First-principles data

CeCmO4 (No. 123) was studied in r²SCAN, where its largest site-resolved magnetic moment equals 5.79 μ_B, its Js equals 0.00 T and its energetic preference for ferromagnetism over the lowest-lying alternative ordering equals -14 meV per magnetic atom.
distrontium iridium tetroxide (No. 64) was studied in SCAN, where its largest site-resolved magnetic moment equals 0.34 μ_B, its Js equals 0.00 T and its energetic preference for ferromagnetism over the lowest-lying alternative ordering equals -21 meV per magnetic atom. Experiment gives Sr2IrO4 (K2NiF4 type) a saturation moment per atom of 0.02 μB (in a saturating field, weak ferromagnetism of canted antiferromagnet, isothermal magnetisation). Experiment gives Sr2IrO4 (tetragonal layered perovskite, I41/acd) an ordered moment of 0.208 μB (single crystal, for Ir, 4 K, single-crystal neutron diffraction).
Within r²SCAN, the tantalum vanadium sulfide Ta9V2S2 (No. 139) is found to have a largest site-resolved magnetic moment of 0.83 μ_B, a Js of 0.00 T, a magnitude of the spin polarization at the Fermi level of 0.00 % and an energetic preference for ferromagnetism over the lowest-lying alternative ordering of -4.6 meV per magnetic atom.
Within r²SCAN+rVV10, GdHg11PSe4S7 (No. 7) (remark: the magnetic order is undecided) is found to have a largest site-resolved magnetic moment of 6.97 μ_B, a Js of 0.00 T and an energetic preference for ferromagnetism over the lowest-lying alternative ordering of 0.0 meV per magnetic atom.
the barium tantalum fluoride BaTaF6 (No. 148) was studied in r²SCAN, where its largest site-resolved magnetic moment equals 0.38 μ_B, its Js equals 0.00 T and its energetic preference for ferromagnetism over the lowest-lying alternative ordering equals -2 meV per magnetic atom.
Within HSE06, CaCr2O4 (Cmcm) is found to have a largest site-resolved magnetic moment of 2.39 μ_B, a Js of 0.00 T and an energetic preference for ferromagnetism over the lowest-lying alternative ordering of -33 meV per magnetic atom. Experiment gives CaCr2O4 (Pnma) an ordered moment of 2.88 μB (for Cr, 1.5 K, neutron powder diffraction).
Within r²SCAN, ε-Fe3Ge is found to have a largest site-resolved magnetic moment of 2.67 μ_B, a Js of 1.81 T, a magnitude of the spin polarization at the Fermi level of 25 % and an energetic preference for ferromagnetism over the lowest-lying alternative ordering of 66 meV per magnetic atom. In the lab, it shows an ordered moment of 2 μB (hexagonal kagome, Mn3Sn type, for Fe) and a saturation moment per atom of 1.65 μB (Ni3Sn type (D019), extrapolated to 0 K).
Within r²SCAN, the barium cerium copper oxide Ba2CeCu4O8 (No. 65) is found to have a largest site-resolved magnetic moment of 0.38 μ_B, a Js of 0.00 T, a magnitude of the spin polarization at the Fermi level of 0.00 % and an energetic preference for ferromagnetism over the lowest-lying alternative ordering of -15 meV per magnetic atom.
tetragonal bismuth ferrite was studied in r²SCAN+U+rVV10, where its largest site-resolved magnetic moment equals 3.73 μ_B, its Js equals 0.00 T and its energetic preference for ferromagnetism over the lowest-lying alternative ordering equals -147 meV per magnetic atom. In the lab, BiFeO3 (R3c) shows a saturation magnetisation of 0.0146 T (nanostructure, 300 K, weak ferromagnetism, nanocrystalline film, from hysteresis loop). In the lab, BiFeO3 (R3c) shows an ordered moment of 3.9 μB (for Fe, give or take 0.2, including the spin that spreads onto neighbouring oxygen, at 5 K, by inelastic neutron scattering, on a single crystal).
Within r²SCAN, the manganese beryllium silicide Mn2Be6Si (No. 164) is found to have a largest site-resolved magnetic moment of 2.93 μ_B, a Js of 0.00 T, a magnitude of the spin polarization at the Fermi level of 0.00 % and an energetic preference for ferromagnetism over the lowest-lying alternative ordering of -123 meV per magnetic atom.
MnGa(AsF6)F6 (P1) was studied in r²SCAN+U+rVV10 (remark: the magnetic order is undecided), where its largest site-resolved magnetic moment equals 2.34 μ_B, its Js equals 0.20 T and its energetic preference for ferromagnetism over the lowest-lying alternative ordering equals 0.0 meV per magnetic atom.
potassium iron(III) pyrophosphate (No. 14) was studied in r²SCAN+U, where its largest site-resolved magnetic moment equals 4.06 μ_B, its Js equals 0.00 T and its energetic preference for ferromagnetism over the lowest-lying alternative ordering equals -13 meV per magnetic atom.
the chromium tin nitride Cr3SnN (No. 115) was studied in r²SCAN (remark: the magnetic order is undecided), where its largest site-resolved magnetic moment equals 2.69 μ_B, its Js equals 0.00 T, its magnitude of the spin polarization at the Fermi level equals 0.00 % and its energetic preference for ferromagnetism over the lowest-lying alternative ordering equals -129 meV per magnetic atom.
Within r²SCAN, Pt2W3O12 (Cmm2) is found to have a largest site-resolved magnetic moment of 0.96 μ_B, a Js of 0.00 T and an energetic preference for ferromagnetism over the lowest-lying alternative ordering of -12 meV per magnetic atom.
TlFe(CO3)(SeO3) (R3) was studied in r²SCAN+U+rVV10, where its largest site-resolved magnetic moment equals 3.99 μ_B, its Js equals 0.00 T and its energetic preference for ferromagnetism over the lowest-lying alternative ordering equals -11 meV per magnetic atom.
intermetallic Fe2NiPt2Cu (No. 43) was studied in r²SCAN, where its largest site-resolved magnetic moment equals 3.26 μ_B, its Js equals 1.14 T, its magnitude of the spin polarization at the Fermi level equals 47 % and its energetic preference for ferromagnetism over the lowest-lying alternative ordering equals 80 meV per magnetic atom.